Relaxed structures from a DFT study of Au on Mg's site in MgAl2O4 (Fd-3m)

They can include metastable forms and reference structures, such as a clean host or a free molecule. Learned potentials proposed many of the starting structures, and made any amorphous part.

A periodic cell (Al24AuMg11O48, atomic moments summing to 0.9 μB), relaxed in r2SCAN with forces of up to 0.15 eV/Å left:
84
Lattice="-8.0847 -4.0424 4.0424 -4.0424 4.0424 8.0847 -4.0424 8.0847 -4.0424" pbc="T T T"
Al -4.053 6.065 -2.008
O -5.97 6.167 -1.897
O -9.876 3.91 -0.233
O -4.156 6.168 -0.089
O -5.99 7.966 -0.066
Al -2.084 2.018 -0.031
Al -8.031 4.043 -0.023
Al -6.06 6.069 0.011
O -3.962 1.898 0.104
O -6.15 4.153 0.112
O -7.959 5.949 0.127
Mg -7.062 1.004 1
Au -11.115 5.087 1.007
Mg -7.085 9.11 1.019
O -3.964 0.092 1.916
O -10.223 1.939 1.899
O -2.157 1.902 1.898
O -7.954 4.152 1.909
O -6.15 5.944 1.924
Al -2.077 -0.007 2.047
Al -4.058 2.008 2.018
Al -6.057 4.03 2.022
Al -10.086 8.102 2.036
O -8.206 -0.099 2.103
O -5.957 2.12 2.13
O -4.156 3.915 2.125
Al -8.026 6.069 2.052
O -8.173 7.993 2.147
O -12.355 3.911 2.246
O -9.866 6.204 2.257
Mg -5.074 -1.051 3.049
Mg -9.104 3.054 3.019
Mg -5.058 7.085 3.037
O -8.326 -1.887 3.797
O -10.019 -0.099 3.917
O -4.159 2.119 3.924
O -5.951 3.916 3.928
O -9.976 7.993 3.949
Al -8.102 0.015 4.02
Al -6.066 2.01 4.039
Al -4.04 4.024 4.026
O -8.147 6.195 3.975
Al -8.074 8.101 4.049
O -7.978 1.914 4.144
Al -12.145 4.043 4.092
Al -10.071 6.069 4.097
O -6.167 8.217 4.147
O -6.185 0.09 4.159
O -10.214 4.152 4.169
O -11.996 5.949 4.163
O -7.962 10.026 4.16
Mg -7.074 5.023 5.049
Mg -11.104 9.109 5.038
Mg -11.122 1.004 5.06
O -7.963 0.091 5.938
O -3.924 4.146 5.925
O -6.168 1.916 5.955
O -12.011 4.153 5.972
O -10.198 5.944 5.972
O -7.975 8.218 5.955
Al -8.083 2.01 6.057
Al -10.101 4.03 6.065
Al -12.111 6.069 6.062
O -5.996 6.19 6.126
O -12.188 7.966 6.132
Al -6.07 8.098 6.052
O -9.992 2.12 6.165
O -8.195 3.916 6.172
O -14.02 6.167 6.153
Mg -9.074 -1.051 7.048
Mg -5.041 3.058 7.082
Mg -9.086 7.085 7.065
O -8.198 2.119 7.963
O -9.998 3.915 7.967
O -12.211 6.168 7.965
Al -10.104 2.008 8.065
Al -8.097 4.024 8.083
Al -14.13 6.065 8.069
O -10.207 0.092 8.158
O -12.018 1.898 8.16
O -6.199 4.146 8.198
Al -10.075 -0.007 10.046
O -10.224 1.902 9.966
Al -12.154 2.018 10.039

A periodic cell (Al52AuMg25O104, charge +1), relaxed in r2SCAN:
182
Lattice="12.1271 4.0424 0 4.0424 0 12.1271 0 -12.1271 4.0424" pbc="T T T"
Mg 9.104 1.02 1.012
O 1.912 -2.114 1.915
O 10.005 -2.139 1.915
O 4.2 0.103 1.928
O 12.239 0.121 1.914
Al 2.019 -4.037 2.024
Al 8.092 -2.022 2.024
Al 6.097 -0.017 2.025
Al 12.138 2.031 2.013
O 3.925 -4.159 2.135
O 6.185 -1.918 2.132
O 7.998 -0.115 2.135
O 10.228 2.156 2.127
Mg 7.049 -5.042 3.013
Mg 3.028 -0.985 3.033
Mg 11.12 -1.004 3.024
O 11.837 -6.072 3.749
O 6.163 -8.206 3.934
O 3.918 -5.97 3.938
O 2.124 -4.156 3.934
O 10.214 -4.171 3.92
O 7.985 -1.917 3.934
O 6.194 -0.117 3.936
O 12.024 2.157 3.923
Al 8.058 -8.101 4.041
Al 2.026 -6.055 4.038
Al 9.991 -6.084 3.993
Al 4.039 -4.04 4.042
Al 12.094 -3.999 4.005
Al 6.066 -2.025 4.042
Al 8.101 -0.005 4.045
Al 10.114 2.032 4.043
O 9.951 -7.981 4.14
O 8.142 -6.174 4.144
O 4.147 -2.13 4.145
O 4.17 -10.213 4.187
O 1.891 -8.056 4.177
O 5.946 -3.934 4.151
O 12.241 -2.145 4.154
O 1.918 0.106 4.197
O 10.014 0.114 4.151
O 8.212 1.909 4.156
Mg 13.134 1.02 5.047
Au 1.014 -10.673 5.055
Mg 5.059 -7.076 5.055
Mg 9.092 -3.042 5.051
Mg 5.088 0.984 5.083
O 9.978 -6.163 5.923
O 12.263 -4.013 5.931
O 4.148 -3.937 5.947
O 5.952 -2.134 5.949
O 6.007 -10.221 5.965
O 8.178 -7.965 5.955
O 1.912 -6.186 5.952
O 8.211 0.104 5.953
O 10.011 1.909 5.954
Al 4.161 -10.126 6.117
Al 10.076 -8.066 6.059
Al 2.061 -8.04 6.103
Al 8.063 -6.057 6.068
Al 6.058 -4.04 6.064
Al 4.038 -2.031 6.055
Al 12.126 -2.016 6.068
Al 10.117 -0.002 6.059
Al 8.101 2.02 6.065
Al 14.142 4.02 6.088
O 3.942 -8.209 6.19
O 11.988 -8.152 6.204
O 6.162 -5.95 6.181
O 7.968 -4.15 6.173
O 2.126 -1.923 6.18
O 10.232 -1.931 6.164
O 3.932 -0.125 6.171
O 12.029 -0.119 6.168
O 2.315 -10.106 6.36
Mg 7.094 -9.087 7.1
Mg 11.099 -5.079 7.091
Mg 3.038 -5.046 7.08
Mg 7.083 -1.018 7.062
O 3.997 -9.975 8.044
O 2.144 -8.208 7.986
O 10.21 -8.178 7.978
O 7.976 -5.945 7.976
O 6.171 -4.144 7.978
O 3.936 -1.927 7.966
O 12.027 -1.931 7.963
O 10.228 -0.123 7.965
Al 4.072 -8.078 8.115
Al 12.128 -8.064 8.116
Al 6.066 -6.052 8.093
Al 8.08 -4.036 8.088
Al 10.107 -2.028 8.085
Al 4.049 -0.027 8.061
Al 12.136 -0.004 8.085
Al 14.152 2.01 8.091
Al 2.068 -10.123 8.204
O 5.969 -7.961 8.204
O 4.153 -6.172 8.199
O 12.263 -6.162 8.215
O 9.994 -3.933 8.196
O 8.197 -2.127 8.195
O 5.964 0.109 8.176
O 14.041 0.104 8.199
O 12.238 1.905 8.195
Mg 9.087 -7.066 9.104
Mg 5.058 -3.023 9.104
Mg 13.142 -3.031 9.109
Mg 9.11 1.002 9.083
O 4.162 -7.96 10.01
O 12.228 -7.967 10.016
O 5.959 -6.165 10.002
O 14.036 -6.177 10.048
O 8.189 -3.918 10
O 9.998 -2.126 9.996
O 4.147 0.097 9.952
O 12.241 0.104 9.993
O 14.042 1.912 10.001
Al 6.077 -8.079 10.112
Al 4.049 -6.052 10.115
Al 12.113 -6.056 10.126
Al 10.099 -4.035 10.111
Al 8.088 -2.009 10.108
Al 6.065 0.012 10.078
Al 14.153 0.004 10.111
Al 12.129 2.016 10.103
O 6.195 -9.994 10.214
O 7.984 -8.195 10.22
O 10.206 -5.943 10.217
O 3.938 -4.145 10.222
O 12.013 -4.146 10.22
O 6.173 -1.891 10.229
O 14.264 -1.906 10.219
O 7.983 -0.098 10.215
O 10.213 2.124 10.215
Mg 3.035 -9.074 11.118
Mg 11.112 -9.098 11.127
Mg 7.074 -5.044 11.122
Mg 11.125 -1.012 11.116
Mg 15.163 3.053 11.12
O 7.986 -9.999 12.019
O 6.176 -8.2 12.017
O 14.258 -8.21 12.02
O 3.936 -5.947 12.025
O 11.997 -5.944 12.021
O 10.203 -4.143 12.021
O 7.967 -1.89 12.026
O 6.206 -0.073 11.99
O 14.263 -0.104 12.023
O 12.017 2.124 12.014
Al 6.079 -10.109 12.109
Al 8.087 -8.087 12.128
Al 10.092 -6.058 12.13
Al 4.043 -4.035 12.129
Al 12.116 -4.033 12.126
Al 6.058 -2.015 12.139
Al 14.151 -2.012 12.127
Al 8.116 0.013 12.136
Al 10.121 2.014 12.122
O 4.156 -10.226 12.188
O 9.992 -7.972 12.239
O 8.184 -6.175 12.24
O 5.955 -3.924 12.244
O 14.035 -3.92 12.228
O 4.157 -2.113 12.241
O 12.241 -2.125 12.24
O 10.014 0.11 12.239
Mg 5.056 -7.08 13.129
Mg 13.103 -7.098 13.107
Mg 9.085 -3.024 13.146
O 5.93 -10.215 14.022
Al 4 -10.131 14.033
O 8.187 -7.982 14.04
O 9.982 -6.178 14.04
O 12.229 -3.926 14.036
Al 10.098 -8.091 14.146
Al 8.079 -6.071 14.147
Al 14.127 -4.043 14.121
O 14.199 -5.938 14.193
O 3.927 -8.215 14.251
O 12.003 -8.201 14.256
O 6.162 -5.967 14.27
Mg 7.091 -9.131 15.147

A periodic cell (Al52AuMg25O104, charge +3), relaxed in r2SCAN with forces of up to 0.17 eV/Å left:
182
Lattice="12.1271 4.0424 0 4.0424 0 12.1271 0 -12.1271 4.0424" pbc="T T T"
Mg 9.12 0.989 1.008
O 1.935 -2.191 1.931
O 9.989 -2.114 1.899
O 12.261 0.036 1.911
O 4.14 0.117 1.913
Al 2.06 -4.08 2.022
Al 8.081 -2.01 2.018
Al 6.08 0 2.033
O 3.957 -4.16 2.133
O 6.172 -1.899 2.125
O 7.979 -0.096 2.129
Al 12.171 1.863 2.08
O 10.258 2.106 2.141
O 12.182 3.714 2.351
Mg 7.103 -5.051 3.037
Mg 3.019 -1.019 3.046
Mg 11.09 -1.004 3.031
O 12.178 -5.726 3.72
O 3.935 -5.935 3.941
O 2.153 -4.136 3.938
O 10.245 -4.12 3.925
O 7.976 -1.906 3.929
O 6.175 -0.097 3.927
O 6.134 -8.171 3.978
Al 10.187 -5.969 3.957
Al 4.06 -4.031 4.039
Al 12.153 -3.875 3.992
Al 6.072 -2.014 4.039
Al 8.086 0.001 4.045
O 12.01 2.06 3.999
Al 6.052 -10.11 4.054
Al 7.937 -8.074 4.052
O 1.917 -7.904 4.148
Al 2.041 -6.011 4.052
O 8.221 1.922 4.137
Al 10.116 1.978 4.084
O 4.132 -10.209 4.158
O 10.675 -7.875 4.248
O 8.354 -6.212 4.202
O 5.98 -3.942 4.16
O 4.171 -2.129 4.155
O 12.244 -2.049 4.164
O 1.922 0.081 4.222
O 9.992 0.099 4.17
Mg 5.036 1.015 5.032
Mg 4.946 -7.09 5.069
Au 12.549 -7.071 5.058
Mg 9.102 -3.002 5.056
Mg 13.169 0.975 5.107
O 8.359 -7.927 5.91
O 10.669 -6.266 5.863
O 12.223 -3.874 5.923
O 8.192 0.125 5.948
O 5.955 -10.195 5.953
Al 4.055 -10.138 6.042
Al 1.962 -8.027 6.039
O 1.906 -6.138 5.973
O 4.164 -3.93 5.959
O 5.974 -2.14 5.955
O 9.995 1.913 5.969
O 1.927 -10.079 6.097
O 3.834 -8.266 6.148
Al 7.941 -6.063 6.063
O 6.138 -5.988 6.141
O 8.017 -4.211 6.146
Al 6.05 -4.024 6.052
Al 4.054 -2.021 6.068
Al 12.115 -1.971 6.091
Al 2.044 -0.009 6.115
Al 10.092 0.008 6.094
Al 10.192 -8.175 6.151
O 2.147 -1.917 6.204
O 10.201 -1.895 6.201
O 3.948 -0.114 6.174
O 12.003 -0.092 6.222
Mg 7.119 -9.096 7.059
Mg 3.023 -5.016 7.088
Mg 7.08 -0.996 7.056
Mg 11.251 -4.944 7.198
O 3.851 -10.033 7.916
O 2.061 -8.252 7.933
O 8.012 -5.995 7.915
O 6.194 -4.186 7.948
O 10.254 -8.211 7.996
O 3.956 -1.909 7.993
O 11.997 -1.908 8.006
O 10.193 -0.095 8.018
Al 1.975 -10.153 8.147
Al 4.006 -8.106 8.062
O 5.938 -7.991 8.132
Al 6.034 -6.085 8.076
Al 8.092 -4.045 8.091
Al 10.085 -1.998 8.112
Al 4.064 0.004 8.055
Al 12.113 0.015 8.124
Al 14.16 2.023 8.102
Al 12.16 -8.152 8.249
O 4.132 -6.197 8.155
O 9.978 -3.924 8.213
O 8.161 -2.127 8.211
O 5.969 0.126 8.169
O 14.028 0.123 8.217
O 12.243 1.93 8.242
O 12.229 -6.227 8.256
Mg 9.119 -7.076 9.111
Mg 5.09 -3.044 9.083
Mg 13.135 -3.027 9.107
Mg 9.075 1.04 9.131
O 4.142 -7.99 9.942
O 5.953 -6.187 9.954
O 14.033 -6.177 10.029
O 8.161 -3.926 10.003
O 9.948 -2.115 10.026
O 12.24 0.13 10.036
O 4.167 0.175 9.95
O 14.049 1.921 10.022
Al 8.092 -10.096 10.095
Al 6.068 -8.092 10.072
O 12.245 -7.992 10.082
Al 4.034 -6.072 10.081
Al 10.086 -4.035 10.133
Al 8.049 -2.007 10.121
Al 14.155 -0.002 10.111
Al 6.036 0.059 10.052
Al 12.153 2.032 10.131
O 6.181 -9.989 10.173
O 7.979 -8.187 10.197
Al 12.118 -6.064 10.157
O 10.208 -5.949 10.237
O 3.948 -4.153 10.198
O 12.001 -4.149 10.215
O 14.262 -1.91 10.201
O 6.123 -1.851 10.266
O 7.906 -0.065 10.283
O 10.236 2.156 10.255
Mg 15.329 2.935 11.012
Mg 3.024 -9.063 11.097
Mg 7.078 -5.093 11.112
Mg 11.115 -1.013 11.122
Mg 11.103 -9.122 11.16
O 7.986 -9.985 12.001
O 6.179 -8.182 11.978
O 14.283 -8.193 12.041
O 3.938 -5.972 11.981
O 12.01 -5.939 12.043
O 10.202 -4.14 12.03
O 14.276 -0.119 12.012
Al 6.09 -10.089 12.071
Al 8.086 -8.079 12.12
Al 10.103 -6.056 12.148
Al 4.057 -4.087 12.115
Al 12.114 -4.028 12.131
Al 14.145 -2.019 12.112
O 7.904 -1.846 12.052
O 5.982 -0.019 12.101
O 12.055 2.198 12.07
O 4.171 -10.192 12.162
O 5.97 -3.966 12.23
O 14.027 -3.922 12.221
Al 6.034 -2.078 12.167
O 12.232 -2.128 12.237
Al 8.106 0.03 12.161
O 9.999 0.128 12.241
O 10.004 -7.974 12.259
O 8.205 -6.18 12.253
O 4.166 -2.184 12.282
Mg 13.149 -7.067 13.128
Mg 5.093 -7.038 13.099
Mg 9.078 -3.01 13.141
O 5.97 -10.174 13.971
Al 4.08 -10.031 13.992
O 12.25 -3.929 14.047
Al 10.082 -8.077 14.142
O 8.194 -7.981 14.05
O 10.014 -6.183 14.07
Al 14.147 -3.995 14.107
O 3.918 -8.115 14.198
Al 8.097 -6.066 14.162
O 14.292 -5.931 14.239
O 12.055 -8.155 14.333
O 6.194 -5.957 14.265
Mg 7.038 -9.08 15.163

A periodic cell (Al52AuMg25O104, charge -1), relaxed in r2SCAN:
182
Lattice="12.1271 4.0424 0 4.0424 0 12.1271 0 -12.1271 4.0424" pbc="T T T"
Mg 9.073 0.998 1.002
O 1.909 -2.154 1.907
O 9.975 -2.112 1.896
O 4.173 0.115 1.905
O 12.233 0.093 1.911
Al 2.022 -4.043 2.018
Al 8.072 -2.015 2.015
Al 6.06 0.002 2.021
Al 12.108 1.994 2.038
O 3.936 -4.157 2.127
O 6.167 -1.909 2.128
O 7.963 -0.112 2.135
O 10.165 2.083 2.154
Mg 7.07 -5.043 3.02
Mg 2.993 -0.971 2.992
Mg 11.097 -1.009 3.03
O 11.893 -5.83 3.805
O 6.174 -8.195 3.928
O 3.936 -5.946 3.931
O 2.133 -4.154 3.929
O 10.167 -4.103 3.904
O 7.959 -1.91 3.931
O 6.167 -0.11 3.935
Al 8.08 -8.084 4.037
Al 2.024 -6.059 4.04
Al 10.076 -6.044 4.019
Al 4.037 -4.033 4.033
Al 12.109 -4.012 4.02
Al 6.049 -2.014 4.034
O 11.991 2.083 3.978
O 8.173 -6.17 4.143
O 5.946 -3.925 4.144
O 4.135 -2.118 4.137
O 12.236 -2.11 4.147
Al 8.073 -0.006 4.05
Al 10.089 2.006 4.056
O 4.175 -10.218 4.153
O 9.97 -7.971 4.15
O 1.911 -7.948 4.153
O 1.909 0.112 4.176
O 9.978 0.093 4.167
O 8.175 1.898 4.171
Mg 5.068 -7.06 5.041
Au 1.007 -11.104 5.057
Mg 9.083 -3.014 5.057
Mg 5.066 1.005 5.073
Mg 13.147 0.997 5.063
O 9.97 -6.178 5.943
O 4.149 -3.927 5.946
O 12.244 -3.906 5.947
O 5.946 -2.13 5.946
O 5.971 -10.212 5.955
O 8.173 -7.977 5.952
O 1.918 -6.152 5.954
O 8.185 0.1 5.965
O 9.981 1.896 5.973
Al 4.072 -10.086 6.081
Al 2.042 -8.054 6.081
Al 10.075 -8.104 6.078
Al 8.081 -6.063 6.056
Al 6.062 -4.04 6.057
Al 4.034 -2.017 6.053
Al 12.133 -2.017 6.061
Al 2.02 -0.003 6.065
Al 10.102 -0.006 6.071
Al 8.078 2.018 6.074
O 3.982 -8.145 6.197
O 6.175 -5.944 6.169
O 7.971 -4.151 6.161
O 2.129 -1.915 6.178
O 10.222 -1.91 6.17
O 3.932 -0.112 6.175
O 12.02 -0.111 6.179
O 2.257 -9.872 6.297
O 11.894 -8.318 6.292
Mg 11.164 -5.101 7.024
Mg 7.073 -9.095 7.091
Mg 3.041 -5.048 7.081
Mg 7.076 -1.029 7.079
O 3.982 -9.97 8.023
O 10.165 -8.22 8.019
O 2.157 -8.146 8.022
O 7.974 -5.954 7.966
O 6.181 -4.15 7.963
O 3.934 -1.914 7.966
O 12.027 -1.906 7.973
O 10.225 -0.117 7.974
Al 2.042 -10.088 8.114
Al 4.058 -8.068 8.099
Al 12.108 -8.105 8.11
Al 6.071 -6.053 8.086
Al 8.104 -4.052 8.066
Al 10.122 -2.039 8.072
Al 4.042 -0.001 8.081
Al 12.131 0.002 8.084
Al 14.155 2.028 8.091
O 5.972 -7.957 8.211
O 4.168 -6.151 8.207
O 12.242 -6.181 8.217
O 10.023 -3.959 8.166
O 8.218 -2.152 8.171
O 5.956 0.107 8.176
O 14.044 0.119 8.198
O 12.242 1.915 8.197
Mg 9.078 -7.067 9.106
Mg 5.048 -3.045 9.078
Mg 13.131 -3.018 9.11
Mg 9.11 1.016 9.079
O 4.165 -7.953 10.013
O 12.233 -7.981 10.013
O 5.964 -6.158 10.004
O 14.041 -6.172 10.015
O 8.216 -3.954 9.971
O 10.018 -2.153 9.972
O 4.154 0.113 9.97
O 12.242 0.118 9.994
O 14.051 1.929 10.006
Al 6.07 -8.074 10.115
Al 4.046 -6.05 10.11
Al 12.127 -6.069 10.107
Al 10.116 -4.058 10.085
Al 8.103 -2.039 10.085
Al 6.082 -0.019 10.077
Al 14.154 0.016 10.11
Al 12.135 2.03 10.107
O 6.175 -9.99 10.226
O 7.974 -8.193 10.229
O 10.215 -5.963 10.218
O 12.018 -4.158 10.214
O 3.933 -4.145 10.215
O 6.201 -1.959 10.164
O 14.257 -1.894 10.214
O 8.023 -0.136 10.166
O 10.221 2.13 10.209
Mg 3.031 -9.076 11.116
Mg 11.107 -9.104 11.118
Mg 7.093 -5.045 11.113
Mg 11.109 -1.011 11.095
Mg 15.196 3.071 11.153
O 6.293 -0.231 11.894
O 7.973 -9.996 12.021
O 6.173 -8.189 12.021
O 14.258 -8.197 12.013
O 12.008 -5.955 12.013
O 3.926 -5.941 12.012
O 10.214 -4.162 12.007
O 8.023 -1.959 11.987
O 14.252 -0.104 12.014
O 12.012 2.132 12.012
Al 6.062 -10.104 12.128
Al 8.078 -8.09 12.14
Al 10.104 -6.068 12.126
Al 4.04 -4.038 12.126
Al 12.118 -4.038 12.118
Al 6.082 -2.047 12.107
Al 14.138 -2.009 12.119
Al 8.11 -0.017 12.106
Al 10.107 2.021 12.123
O 4.149 -10.212 12.218
O 9.989 -7.98 12.242
O 8.194 -6.179 12.243
O 5.957 -3.947 12.232
O 14.022 -3.913 12.218
O 4.156 -2.151 12.239
O 12.223 -2.121 12.224
O 10.012 0.109 12.231
Mg 5.059 -7.052 13.122
Mg 13.124 -7.083 13.12
Mg 9.109 -3.047 13.14
O 5.948 -10.219 14.015
O 9.991 -6.178 14.039
O 12.215 -3.917 14.02
Al 4.022 -10.086 14.117
O 8.181 -7.988 14.053
Al 14.132 -4.026 14.13
O 3.908 -8.144 14.207
Al 10.096 -8.092 14.152
Al 8.081 -6.071 14.154
O 14.209 -5.928 14.206
O 12.01 -8.193 14.252
O 6.176 -5.948 14.256
Mg 7.034 -9.133 15.196

A periodic cell (Al52AuMg25O104, atomic moments summing to 0.9 μB), relaxed in r2SCAN with forces of up to 0.13 eV/Å left:
182
Lattice="12.1271 4.0424 0 4.0424 0 12.1271 0 -12.1271 4.0424" pbc="T T T"
Mg 9.089 1.01 1.009
O 1.909 -2.128 1.913
O 9.989 -2.125 1.904
O 4.185 0.111 1.922
O 12.235 0.115 1.913
Al 2.018 -4.038 2.023
Al 8.081 -2.018 2.017
Al 6.08 -0.01 2.024
Al 12.124 2.027 2.025
O 3.929 -4.157 2.131
O 6.174 -1.914 2.131
O 7.981 -0.114 2.135
O 10.198 2.124 2.138
Mg 7.056 -5.042 3.013
Mg 3.018 -0.984 3.02
Mg 11.111 -1.008 3.026
O 11.843 -5.963 3.757
O 6.164 -8.203 3.93
O 3.926 -5.96 3.933
O 2.125 -4.158 3.933
O 10.187 -4.142 3.908
O 7.971 -1.915 3.93
O 6.181 -0.116 3.937
O 12.009 2.126 3.948
Al 8.064 -8.096 4.039
Al 2.022 -6.067 4.038
Al 10.015 -6.065 3.994
Al 4.035 -4.041 4.039
Al 12.096 -4.018 4.008
Al 6.058 -2.023 4.04
Al 8.088 -0.006 4.047
Al 10.102 2.02 4.047
O 9.958 -7.976 4.14
O 8.151 -6.175 4.141
O 5.945 -3.933 4.148
O 4.141 -2.128 4.142
O 12.235 -2.135 4.148
O 4.169 -10.213 4.176
O 1.898 -8.001 4.164
O 1.917 0.111 4.186
O 9.997 0.104 4.155
O 8.195 1.904 4.163
Mg 5.06 -7.069 5.049
Au 1.009 -10.794 5.053
Mg 9.087 -3.031 5.051
Mg 5.082 0.991 5.085
Mg 13.136 1.006 5.053
O 9.973 -6.17 5.928
O 12.251 -3.959 5.937
O 4.148 -3.936 5.948
O 5.949 -2.134 5.949
O 5.992 -10.218 5.961
O 8.178 -7.972 5.951
O 1.914 -6.177 5.953
O 8.198 0.101 5.958
O 9.997 1.901 5.961
Al 4.13 -10.105 6.111
Al 2.053 -8.06 6.095
Al 10.083 -8.083 6.067
Al 8.071 -6.062 6.062
Al 6.06 -4.042 6.061
Al 4.036 -2.029 6.054
Al 12.128 -2.028 6.063
Al 10.11 -0.008 6.062
Al 8.091 2.017 6.07
Al 14.143 4.028 6.078
O 3.962 -8.18 6.196
O 11.951 -8.226 6.236
O 6.167 -5.949 6.177
O 7.969 -4.152 6.167
O 2.127 -1.921 6.177
O 10.223 -1.923 6.166
O 3.93 -0.124 6.172
O 12.023 -0.12 6.17
O 2.302 -10.001 6.347
Mg 7.086 -9.089 7.096
Mg 3.036 -5.053 7.078
Mg 11.125 -5.084 7.06
Mg 7.079 -1.023 7.072
O 4 -9.971 8.047
O 2.151 -8.18 8.007
O 10.191 -8.196 7.995
O 7.975 -5.95 7.971
O 6.175 -4.148 7.971
O 3.931 -1.923 7.966
O 12.024 -1.922 7.967
O 10.224 -0.12 7.968
Al 4.066 -8.073 8.11
Al 12.119 -8.081 8.104
Al 6.068 -6.053 8.092
Al 8.09 -4.044 8.077
Al 10.112 -2.033 8.077
Al 4.044 -0.017 8.069
Al 12.131 -0.006 8.081
Al 14.149 2.014 8.089
Al 2.063 -10.105 8.174
O 5.972 -7.958 8.209
O 4.16 -6.162 8.204
O 12.255 -6.169 8.213
O 10.004 -3.945 8.182
O 8.205 -2.139 8.185
O 5.957 0.107 8.179
O 14.04 0.108 8.196
O 12.235 1.907 8.193
Mg 9.081 -7.069 9.103
Mg 5.053 -3.033 9.092
Mg 13.137 -3.024 9.108
Mg 9.108 1.006 9.082
O 4.163 -7.954 10.014
O 12.23 -7.974 10.01
O 5.962 -6.16 10.005
O 14.037 -6.176 10.035
O 8.198 -3.933 9.987
O 10.003 -2.138 9.984
O 4.144 0.105 9.961
O 12.238 0.108 9.991
O 14.042 1.918 10.001
Al 6.072 -8.076 10.115
Al 12.115 -6.062 10.114
Al 4.048 -6.049 10.113
Al 10.103 -4.045 10.098
Al 8.09 -2.02 10.099
Al 6.069 -0.002 10.086
Al 14.15 0.009 10.108
Al 12.128 2.019 10.102
O 6.188 -9.992 10.222
O 7.978 -8.195 10.226
O 10.206 -5.952 10.214
O 12.012 -4.151 10.215
O 3.934 -4.143 10.219
O 6.182 -1.92 10.2
O 14.261 -1.899 10.216
O 7.997 -0.113 10.195
O 10.214 2.125 10.212
Mg 3.031 -9.073 11.116
Mg 11.109 -9.101 11.119
Mg 7.08 -5.039 11.121
Mg 11.112 -1.01 11.106
Mg 15.17 3.056 11.129
O 7.98 -9.997 12.021
O 6.174 -8.196 12.02
O 14.255 -8.209 12.016
O 3.929 -5.94 12.019
O 11.998 -5.949 12.014
O 10.205 -4.151 12.013
O 7.991 -1.919 12.01
O 6.236 -0.143 11.955
O 14.256 -0.102 12.017
O 12.014 2.126 12.012
Al 6.07 -10.108 12.12
Al 8.082 -8.088 12.134
Al 10.095 -6.062 12.125
Al 4.041 -4.031 12.129
Al 12.115 -4.034 12.119
Al 6.067 -2.016 12.126
Al 14.142 -2.009 12.122
Al 8.102 0.001 12.124
Al 10.111 2.016 12.121
O 4.15 -10.221 12.197
O 9.991 -7.976 12.238
O 8.186 -6.176 12.24
O 5.953 -3.927 12.241
O 14.026 -3.914 12.22
O 4.154 -2.124 12.241
O 12.229 -2.121 12.23
O 10.007 0.11 12.239
Mg 5.054 -7.066 13.126
Mg 13.105 -7.095 13.107
Mg 9.094 -3.034 13.141
O 5.934 -10.217 14.02
O 8.182 -7.985 14.046
O 9.985 -6.178 14.037
O 12.219 -3.921 14.025
Al 3.999 -10.11 14.058
Al 10.095 -8.092 14.147
Al 8.077 -6.07 14.15
Al 14.125 -4.034 14.122
O 3.913 -8.184 14.225
O 14.191 -5.932 14.186
O 12.003 -8.201 14.253
O 6.167 -5.957 14.261
Mg 7.064 -9.128 15.169
